compound, space group, system, functional, cell volume per atom [Å^3/atom], lab value
lanthanum tantalum oxynitride, "Fmmm, No. 69", -, r2SCAN, 13.1, -
ZrGeO3, "R-3, No. 148", -, r²SCAN+U+rVV10, 15.6, -
Sr3P3N7, "P2/c, No. 13", -, r2SCAN, 13.5, -
pyrite-type ruthenium diselenide, -, -, r²SCAN+rVV10, 17.6, volume 17.42 Å³/atom (diffraction)
mcbirneyite (copper(II) orthovanadate), -, -, r²SCAN+U+rVV10, 11.7, volume 11.98 Å³/atom (diffraction)
V2MnAg2BaO8, "P-3, No. 147", -, r²SCAN+U, 13.9, volume 13.95 Å³/atom (diffraction)
Zn2TiGe, "P4/mmm, No. 123", -, PBEsol, 14.4, -
SrGa2As2, P2/m, -, r²SCAN+rVV10, 24.1, -
SnNa2Se3, "P2_1/c, No. 14", -, r2SCAN, 28.3, -
cubic molybdenum hexafluoride, "Im-3m, No. 229", -, HSE06+D3, 18.4, MoF6 (Pnma): volume 14.84 Å³/atom (diffraction)
HgCu2GeSe2S2, "C2, No. 5", -, r²SCAN+rVV10, 21.2, -
eta-Hf3N2, "R-3m, No. 166", -, r2SCAN, 13.8, -
Al2Pt2MgLi, "P-3m1, No. 164", -, r2SCAN, 14.5, -
Ti20Hf10N39F, "Amm2, No. 38", spin-paired calculation, r2SCAN, 10.3, -
Zn4Ag7Mg, "P-1, No. 2", -, r2SCAN, 16.3, -
Zn7La8GeC8, "Cm, No. 8", -, r2SCAN, 20.2, -
AlCoSm4, "F-43m, No. 216", -, r2SCAN, 25.8, -
SnRb2As2, "Ibam, No. 72", -, r²SCAN+rVV10, 35.9, volume 36.15 Å³/atom (diffraction)
PdCuRbSe5, "P2_1/m, No. 11", -, r2SCAN, 25.9, -
SnMgSb2, "I-42d, No. 122", -, r²SCAN+rVV10, 34.3, -
Al3AuHf2, "R-3m, No. 166", -, r2SCAN, 17.2, -
Sc2NbNi9, P63/mmc, -, r2SCAN, 12.2, -
Sn4CuS8, "F-43m, No. 216", -, r2SCAN, 22.2, -
Zn3Au9Pr, "C2/m, No. 12", -, r2SCAN, 18.0, -